Computed values

r2SCAN gives Sc2CSb (No. 194) a density of states within about 0.2 eV of the Fermi level of 0.289 states/eV per atom.
HSE06 predicts that RuRh4Ga5 (No. 123) has a lowest optical phonon at the zone centre (negative if imaginary) of 58.24 cm⁻¹.
rev-vdW-DF2 predicts that InAlPSb (No. 17) has a calculated band gap of 0.22 eV.
PET-OMAD-S (machine-learned potential) gives AsB3O6 (C2) (remark: without LO-TO splitting) a highest zone-center phonon frequency of 1464 cm-1.
PBEsol predicts that Ba3Ca3Bi2SbH3 (R32) (at 4 GPa) (remark: without LO-TO splitting) has a highest zone-center phonon frequency of 1059 cm-1.
PBEsol predicts that Zn2Ge2P3Bi (No. 5) has a calculated band gap of 0.42 eV.
r2SCAN predicts that sphalerite ZnSe has a lattice constant a of 5.665 Å, a density of 5.272 g/cm³, a mean distance to the nearest neighbour of 2.453 Å and a mean distance from Se to its 4 nearest neighbours of 2.453 Å. When ZnSe (F-43m) is measured, a = 5.668 Å (sphalerite, 298 K) and the density is 5.265 g/cm³.
MACE-MPA-0 (machine-learned potential) predicts that Ti3VC2Ge2 (No. 156) has a lowest optical phonon at the zone centre (negative if imaginary) of 89.49 cm⁻¹.
BLYP predicts that Ag2CdGeTe4 (No. 82) (remark: doubtful: it includes the strain energy of another functional's geometry) has a formation energy of -0.21 eV/atom.
LDA gives Co7In (No. 225) a density of states within about 0.2 eV of the Fermi level of 1.595 states/eV per atom, a spin polarisation near the Fermi level of -61.22 %, a shear modulus (Hill average) of 91.88 GPa, a Young's modulus (Hill average) of 242.9 GPa, an elastic constant C11 of 296.1 GPa and an elastic constant C12 of 192.4 GPa.
PBEsol predicts that La2Zn2GeSn (P-6m2) has a formation energy of -0.66 eV/atom.
PBEsol gives Pd3Si (No. 221) a density of states within about 0.2 eV of the Fermi level of 0.294 states/eV per atom, a mean Fermi velocity of 2.354 10⁵ m/s, a shear modulus (Hill average) of 74.99 GPa, a Young's modulus (Hill average) of 200.6 GPa, an elastic constant C11 of 277.4 GPa and an elastic constant C12 of 170.4 GPa.
SevenNet-0 (machine-learned potential) gives Lu5In (No. 123) (remark: without LO-TO splitting) a highest zone-center phonon frequency of 103 cm-1.
r2SCAN+rVV10+SOC predicts that Cs2SrF4 (No. 139) (-1% (001) biaxial strain) has an energy relative to the unstrained cell of 1.239 meV/atom and a mean in-plane stress, positive in tension of -0.866 GPa.
HSE06 gives ZrZn5 (No. 65) an elastic Debye temperature of 354.1 K.
r2SCAN gives Ag2CdVTe4 (No. 121) (-0.5% [001] uniaxial strain) a density of states within about 0.2 eV of the Fermi level of 0.406 states/eV per atom, a spin polarisation near the Fermi level of 80.87 %, a largest spin moment on one atom of 1.630 μB, an energy relative to the unstrained cell of 0.043 meV/atom and a uniaxial stress, positive in tension of -0.080 GPa.
HSE06 predicts that CdGa2O4 (No. 111) (+2.4% (001) biaxial strain) has a calculated smallest direct gap of 3.079 eV. In experiments on unstrained CdGa2O4 (Fd-3m), the band gap is 3.5 eV (powder, diffuse reflectance).
r2SCAN predicts that Y2ZrScP2 (No. 71) ((001) biaxial strain, ε∥ = +1.6%, ε⊥ = 0) has a lowest optical phonon at the zone centre (negative if imaginary) of 121.3 cm⁻¹.
r2SCAN predicts that BeZnCd2S4 (No. 111) (remark: doubtful: the cell and its end members may not have kept one structure) has an energy of mixing from BeCd3S4 and BeZn3S4 in the P-43m structure of 15.33 meV/atom.
HSE06 predicts that alpha′-CoFe (remark: without LO-TO splitting) has a highest zone-center phonon frequency of 275 cm-1.
PET-OMat-S (machine-learned potential) predicts that NiAgAl2 (No. 225) (remark: without LO-TO splitting) has a highest zone-center phonon frequency of 260 cm-1.
HSE06 predicts that HP-clinoenstatite MgSiO3 has a shortest distance from O to its first shell of neighbours of 1.587 Å and a longest distance from O to its first shell of neighbours of 1.673 Å.
HSE06 predicts that RbKSeS (P3m1) (on the lattice of CsKSeS) has a calculated band gap of 2.01 eV.
HISS gives Td-WSe2 (remark: doubtful: it includes the strain energy of another functional's geometry) an energy relative to the trigonal prismatic (2H) structure of 105.9 meV/atom.